phosphammite (N2H9PO4) by r2SCAN+rVV10 => atomic volume 8.1 Å3/atom; vs measured: volume 8.52 Å³/atom (diffraction)
Ir2TiMg3 [Fd-3m] by r2SCAN => atomic volume 17.5 Å3/atom
K2HgSnI6 [R3] by r2SCAN+rVV10 => atomic volume 44.5 Å3/atom
Zn2Nb [Fd-3m] by r2SCAN => atomic volume 14.7 Å3/atom; vs measured: Zn2Nb (P63/mmc): volume 15.02 Å³/atom (diffraction)
Ga2Pt5Y [Immm] by r2SCAN => atomic volume 17.1 Å3/atom
GaZn2Y2 [C2/m] by r2SCAN => atomic volume 21.3 Å3/atom
FeCr4Ti9 [P63/mmc] by r2SCAN => atomic volume 15.8 Å3/atom
GaMg2 [P-62m] by r2SCAN => atomic volume 19.7 Å3/atom; vs measured: GaMg2 (P-62c): volume 20.15 Å³/atom (diffraction)
Pd9Sn2Te [P4/mmm] by r2SCAN => atomic volume 16.3 Å3/atom
FeScF6 [R-3] by r2SCAN+U => atomic volume 14.0 Å3/atom
CuBi2SbO6 [P21/c] by r2SCAN => atomic volume 13.7 Å3/atom
Au6PtPd3 [P21/m] by r2SCAN => atomic volume 16.4 Å3/atom
C12H8CuN4S2 [C2/c] by r2SCAN+rVV10 => atomic volume 11.5 Å3/atom
SrZn2GaGe [I4mm] by r2SCAN => atomic volume 20.0 Å3/atom
Co4YGe6 [I-42m] by r2SCAN => atomic volume 15.0 Å3/atom
RuNbBaAs2 [I-4m2] by r2SCAN => atomic volume 22.6 Å3/atom